{"formula": "SnIn2ZnP4", "sg": "I-4", "xc": "r2SCAN meta-GGA", "atomic volume [Å³ per atom]": 24}
{"formula": "YGeO", "sg": "P4/nmm", "xc": "r2SCAN meta-GGA", "atomic volume [Å³ per atom]": 18}
{"formula": "Al2TeSe2", "sg": "I41md", "xc": "r2SCAN+rVV10", "atomic volume [Å³ per atom]": 28}
{"formula": "Zn2CuTeO6", "sg": "Ibca", "xc": "r2SCAN+U", "atomic volume [Å³ per atom]": 11}
{"formula": "tetragonal tungsten bronze barium sodium niobate", "sg": "P4bm", "xc": "r2SCAN meta-GGA", "atomic volume [Å³ per atom]": 14}
{"formula": "GeSiSe3", "sg": "P2_1/c", "xc": "r2SCAN+D4", "atomic volume [Å³ per atom]": 26}
{"formula": "YKGeS4", "sg": "P2_1", "xc": "r2SCAN meta-GGA", "atomic volume [Å³ per atom]": 26}
{"formula": "Mg6TiO8", "sg": "Fm-3m", "xc": "r2SCAN meta-GGA", "atomic volume [Å³ per atom]": 10}
{"formula": "Ca2MnAs2", "sg": "Ibam", "xc": "r2SCAN+rVV10", "atomic volume [Å³ per atom]": 24}
{"formula": "Ag3Al4", "sg": "R-3m", "xc": "r2SCAN+D4", "atomic volume [Å³ per atom]": 16}
{"formula": "GeSbTe3", "sg": "R3m", "xc": "r2SCAN+rVV10", "atomic volume [Å³ per atom]": 30}
{"formula": "Ti2CdO5", "sg": "Cmcm", "xc": "r2SCAN meta-GGA", "atomic volume [Å³ per atom]": 12}
{"formula": "Ni8MnY3", "sg": "R3m", "xc": "r2SCAN meta-GGA", "atomic volume [Å³ per atom]": 14}
{"formula": "Nb5Si4", "sg": "P41212", "xc": "r2SCAN meta-GGA", "atomic volume [Å³ per atom]": 16}
{"formula": "GaYN2", "sg": "Pna2_1", "xc": "HSE06 hybrid DFT", "atomic volume [Å³ per atom]": 14}
{"formula": "HgAg2GeTe3Se", "sg": "Cm", "xc": "HSE06 hybrid DFT", "atomic volume [Å³ per atom]": 31}
{"formula": "scandium disilicide", "sg": "Cmmm", "xc": "r2SCAN meta-GGA", "atomic volume [Å³ per atom]": 17, "measured": "ScSi2 (P6/mmm): volume = 15.02 Å³/atom (diffraction)"}
{"formula": "Bi2NdO4Cl", "sg": "P4/mmm", "xc": "HSE06 hybrid DFT", "atomic volume [Å³ per atom]": 17, "measured": "volume = 17.16 Å³/atom (diffraction)"}
{"formula": "MgZrN2", "sg": "P3m1", "xc": "HSE06 hybrid DFT", "atomic volume [Å³ per atom]": 13}
{"formula": "ScPd", "sg": "Pm-3m", "xc": "r2SCAN meta-GGA", "atomic volume [Å³ per atom]": 18, "measured": "volume = 17.69 Å³/atom (diffraction)"}
{"formula": "Hf4N3", "sg": "R3m", "xc": "r2SCAN meta-GGA", "atomic volume [Å³ per atom]": 13}
{"formula": "PtSr4", "sg": "Cmce", "xc": "r2SCAN+rVV10", "atomic volume [Å³ per atom]": 45}
{"formula": "Ba4In2Te2S5", "sg": "P4/mbm", "xc": "HSEsol", "atomic volume [Å³ per atom]": 29}
{"formula": "TaCu3Se3S", "sg": "R3m", "xc": "r2SCAN+D4", "atomic volume [Å³ per atom]": 22}
{"formula": "Sc4SbS2", "sg": "Cmcm", "xc": "r2SCAN meta-GGA", "atomic volume [Å³ per atom]": 20}
{"formula": "MgCu2GeTe4", "sg": "I-42m", "xc": "r2SCAN meta-GGA", "atomic volume [Å³ per atom]": 28}
{"formula": "ditungsten trinitride", "sg": "Cm", "xc": "r2SCAN meta-GGA", "atomic volume [Å³ per atom]": 11}
{"formula": "NbMo4", "sg": "C2/m", "xc": "r2SCAN meta-GGA", "atomic volume [Å³ per atom]": 16}
{"formula": "ZnCa3O", "sg": "R-3c", "xc": "r2SCAN+rVV10", "atomic volume [Å³ per atom]": 22}
{"formula": "CoYBC", "sg": "P4/nmm", "xc": "r2SCAN meta-GGA", "atomic volume [Å³ per atom]": 12}
{"formula": "Bi2GeS4", "sg": "R-3m", "xc": "HSE06+D3", "atomic volume [Å³ per atom]": 23}
{"formula": "Ga5Co6Cr", "sg": "Cmmm", "xc": "r2SCAN meta-GGA", "atomic volume [Å³ per atom]": 12}